Calculated properties

DFT-PBEsol gives Sn4ReTa3W4 (#38) an atomic volume of 19.1 Å3/atom. DFT-PBEsol gives Al3Bi2P3S3 (#25) an atomic volume of 25.3 Å3/atom. r2SCAN+D3(BJ) predicts that C14H14N4S4 (#2) has a formation energy from the elements of 0.01 eV/atom. MS2 gives CdSn2O2I2 (C2/m) (on the lattice of CdSn2O2Br2) a calculated band gap of 1.28 eV. GW (G₀W₀@PBE) gives ordered GaP0.25As0.75 (#38) a calculated band gap of 1.53 eV. Measurements on GaP0.25As0.75 (alloy, F-43m) find a band gap of 1.72 eV (film, photoluminescence). SevenNet-0 (machine-learned potential) predicts that In2Ir2Ca (#139) (uniaxial [001] strain of +3%, laterally clamped) has an E_strained − E_unstrained of 10.84 meV per atom and a uniaxial stress (tension positive) of 5.082 GPa. DFT-r2SCAN predicts that HgSiSe (#156) (pressurized to 2 GPa) has an atomic volume of 21.9 Å3/atom. MACE-MPA-0 (machine-learned potential) gives HfTaFe4 (P-3m1) an atomic volume of 13.7 Å3/atom. sX-LDA predicts that VBaNaF6 (#149) (biaxially strained by +1% in the (0001) plane, cell otherwise fixed) has a highest spin magnetic moment among all atomic sites of 1.925 μ_B. DFT-PBEsol gives MgZnO2 (Pm) a calculated band gap of 1.87 eV. When Mg0.5Zn0.5O (alloy) is measured, the band gap is 4.5 eV (film, metastable solid solution). DFT-HSE06 predicts that NiAuSn6 (R-3) has a formation energy from the elements of -0.01 eV/atom. DFT-PBEsol predicts that ordered Hg0.2Mg0.4Zn0.4Se0.2Te0.8 (#8) ((010)-plane biaxial strain: -1%) has an atomic volume of 29.7 Å3/atom. DFT-PBEsol predicts that AsTlF6 (#148) has a hole effective mass (harmonic mean over directions) of 1.161 mₑ. DFT-r2SCAN gives ordered Ge1.25Si1.75C (#6) (ε_[001] = +2%, uniaxial) a calculated band gap of 0.00 eV. WC gives ScBiAg2Se4 (#38) a calculated Eg (direct) of 0.676 eV. DFT (LDA) gives GaCdTiMg (#47) ((010)-plane biaxial strain: -1%) a DOS near EF (about ±0.2 eV) of 0.464 states/eV per atom, a ⟨vF⟩ of 4.299 10⁵ m/s, an E_strained − E_unstrained of 1.916 meV per atom and a mean biaxial stress (tension positive) of -1.875 GPa. PET-MAD-S 1.6 (machine-learned potential) predicts that Ba2NaO6At (#225) has a lowest zone-centre optic mode frequency (negative when imaginary) of -45.28 cm⁻¹. TM gives Pt3AuY2 (#99) (at the lattice parameters of Y2AuAg3) (remark: doubtful) a DOS near EF (about ±0.2 eV) of 0.438 states/eV per atom. DFT-PBEsol predicts that Zr8Y (#191) (remark: without LO-TO splitting) has a top zone-centre optical mode of 194 cm⁻¹. LDA (VWN) gives a two-dimensional crystal of ordered NbS1.5Te0.5 a DOS near EF (about ±0.2 eV) of 0.844 states/eV per atom. DFT-HSE06 gives Pt4MnY2As3 (#115) a magnetic moment of 0.50 μ_B/atom. BEEF-vdW gives BiPtSe (#31) (sheared by +0.75% between the [001] and [100] axes) a calculated band gap of 0.00 eV. In the lab, unstrained BiPtSe (pyrite type) shows a band gap of 0 eV (a metal, no gap). DFT-r2SCAN predicts that GaWBr6 (#216) has a density of 4.569 g/cc, an avg. NN distance rNN of 2.624 Å, a unit cell dimension a of 10.21 Å and an avg. 1NN shell distance (Br site) of 2.483 Å. evGW0@r2SCAN predicts that Ta3NbO10 (P1) (+3% uniaxial strain along [100], other dimensions held) has a calculated Eg (direct) of 4.763 eV.